Simulation summary

- GeSi3 in P3m1, B substituting for Si (site 3 of 6), 1 in 24: MS0 (remark: doubtful: it includes the strain energy of another functional's geometry) ΔE_sub 1.12 eV
- Yb-Hg compound YbHg2 in P6/mmm, (11-20) surface, t_film = 9.7 Å: PET-OMat-S (machine-learned potential) E_surf 0.78 J m-2
- tavorite LiNiSO4F, neutral V_S, 32-site supercell: r²SCAN net spin magnetization integrated over the cell 0.000 μB, maximum local spin moment 1.775 μB
- SrTaIr in P4/nmm: PET-MAD-S 1.6 (machine-learned potential) bulk modulus B0 56 GPa
- Pd3S in Cmcm: r²SCAN a 7.358 Å, length of lattice vector b 5.353 Å, cell length c 6.409 Å, theoretical density 9.245 g/cm^3, average distance from each atom to its closest neighbor 2.321 Å, separation of the closest pair of atoms 2.300 Å [experiment: Pd3S (orthorhombic high-temperature phase, Ama2): density 9.58 g/cm³ (quenched, direct density measurement)]
- Hf-Ti-Al compound Hf2Ti2Al3 in Cmmm: r²SCAN a 5.250 Å, length of lattice vector b 9.086 Å, cell length c 5.156 Å
- A15 V3Pt in Pm-3n, Ta_V, 1 out of 24: GGA-PBEsol ΔE_sub 0.20 eV
- Co9B2CSn3 in P-3m1: PET-OMat-S (machine-learned potential) E_f -0.09 eV per atom
- Pd-Ni compound PdNi5 in P-3m1, (10-10) surface, t_film = 8.8 Å: vdW-DF2 DOS within ~0.2 eV of EF 1.562 states/eV per atom, spin polarization near EF -77.28 %, maximum local spin moment 0.808 μB
- MgScZnIn in F-43m, Li substituting for Mg, 1 in 8: GGA-PBEsol DOS within ~0.4 eV of EF 0.364 states/eV per atom
- Hf3GaN in Cmcm: MGGAC DOS within ~0.4 eV of EF 0.451 states/eV per atom
- Pd5Se in C2/m, (100) surface, 7.7 Å film: LDA DOS within ~0.2 eV of EF 0.943 states/eV per atom
- Sn4PtS8Se2 in Cm, sheet, 2 layers: HSE06+D3(BJ) calculated smallest valence-to-conduction band gap at the same k-point 2.030 eV
- Rb2TiBr6 in Fm-3m: vdW-DF E_f -1.89 eV per atom [experiment: formation enthalpy -1505 kJ/mol (powder, 298.15 K, National Bureau of Standards evaluation of solution calorimetry)]
- CdCrF6 (cadmium chromium fluoride) in R-3, neutral H_i, 32-site supercell: HSE (remark: doubtful) calculated largest energy gap near the Fermi level 1.607 eV
- K2MgZrSe4 (potassium magnesium zirconium selenide) in P2/m: HSE calculated band gap Eg 1.65 eV
- Ba2AlTe4 (barium aluminum telluride) in P21/m, I_Te (site 1 of 3), 1 out of 16: r²SCAN (remark: doubtful) DOS within ~0.4 eV of EF 0.121 states/eV per atom
- Ga4NP3 in Cm: vdW-DF3-opt2 calculated largest energy gap near the Fermi level 0.451 eV, calculated energy gap between occupied and unoccupied states 0.451 eV
- Rb2K2OBr2 in I4/mmm: MACE-MPA-0 (machine-learned potential) elastic stiffness coefficient c44 5.14 GPa, polycrystalline Poisson's ratio ν (Hill average) 0.279, longitudinal sound velocity vl (polycrystalline) 2.903 km/s, S-wave velocity of the polycrystalline material 1.607 km/s, elastic Debye temperature θD 163.8 K
- W9NiSi6 (tungsten nickel silicide) in C2, neutral Si_W (15-fold site), 32-site supercell: r²SCAN mean outward relaxation of the nearest neighbours around the defect -0.004 Å, largest atomic shift in the host crystal 0.194 Å
- MgPd2As (magnesium palladium arsenide) in Pnma, neutral V_Mg, 32-atom cell, chemical potentials of the pure elements: GGA-PBEsol formation energy 2.27 eV
- Pd12CuSn6 in R-3, neutral N interstitial, 38-atom cell: HSE DOS within ~0.4 eV of EF 0.278 states/eV per atom
- La2Os4Ga3CuC2 in I4mm: PET-MAD-S 1.6 (machine-learned potential) elastic Debye temperature θD 348.6 K
- ordered BaIn2.5Ga1.5 in P-4m2, neutral Ga_i, 30-site supercell: WC DOS within ~0.4 eV of EF 0.342 states/eV per atom
- CmAs(001) slab in Fm-3m, t_film = 14.5 Å: GGA-PBEsol E_surf 0.78 J m-2
- Mg-Zr-Co compound MgZr3Co2 in P4/mmm, (110) surface, t_film = 6.5 Å: GGA-PBEsol average distance from each atom to its closest neighbor 2.643 Å, height difference between the highest and lowest nuclei in the film 4.719 Å, separation of the closest pair of atoms 2.502 Å
- Ta-Pt compound Ta3Pt4 in I4/mmm, (110) surface, t_film = 11.9 Å: r²SCAN E_surf 1.98 J m-2
- Cr3CoTe4Br4 in P1: rVV10 mean nearest-neighbour (NN) distance of chromium for a coordination number of 6 2.674 Å
- Y6S3Te5Se in Cm: r2SCAN+D3(BJ) hole eff. mass (directional harmonic avg.) 0.610 mₑ, E_mix (ref. Y2SSe2 and Y2STe2, both R3m) 13.71 meV/atom
- Ta4WC5 (tantalum tungsten carbide) in C2/m: MACE-MPA-0 (machine-learned potential) G_VRH 193.2 GPa, VRH-averaged elastic modulus E 497.1 GPa, polycrystalline Poisson's ratio ν (Hill average) 0.286, longitudinal sound velocity vl (polycrystalline) 6.661 km/s, S-wave velocity of the polycrystalline material 3.645 km/s, elastic Debye temperature θD 543.3 K
- Ni-In-Sn compound Ni5InSn2 in Cmmm: LDA DOS within ~0.4 eV of EF 0.628 states/eV per atom
- W-Al compound WAl4 in Cm: HSE DOS within ~0.4 eV of EF 0.241 states/eV per atom